Calculated properties

Within PBEsol, orthorhombic ScNi$_2$Zn in Immm, No. 71 (remark: doubtful: the average over energy may be far from the value at the Fermi level itself, and can even change the other way) is found to have a D(E) averaged from about 0.4 eV below to about 0.4 eV above E$_F$ of 0.659 states/eV per atom. delafossite PtCoO$_2$ (under biaxial strain of +1.2% in the (0001) plane) was studied in r2SCAN, where its lattice parameter a equals 2.857 Å, its unit-cell parameter c equals 17.69 Å, its mass density equals 11.39 g/cc, its mean nearest-neighbor separation equals 1.928 Å, its shortest Co nearest-neighbour distance equals 1.905 Å and its d$_{max}$ from Co to its first coordination shell equals 1.905 Å. Experimentally, unstrained PtCoO2 (delafossite, R-3m) has a = 2.82, c = 17.8 Å.